According to r²SCAN+rVV10, PbFe2Ba3O9 (P-3m1) (remark: not the ground state) has a volume per atom of 13 Å³/atom.
In the lab, unstrained Mg3Sb2 (P-3m1) shows a volume of 26.18 Å³/atom (diffraction). At the DFT (LDA) level, Mg3Sb2 (P-3m1) (+1.5% uniaxial strain along [0001]) shows a volume per atom of 26 Å³/atom.